First-principles data

GGA-PBE gives lithium zinc nitride (LiZnN) [#216] an enthalpy of formation of -0.26 eV/atom. In experiments on LiZnN (F-43m), the formation enthalpy is -137 kJ/mol, or -0.475 eV/atom (powder, high-temperature oxide melt drop solution calorimetry).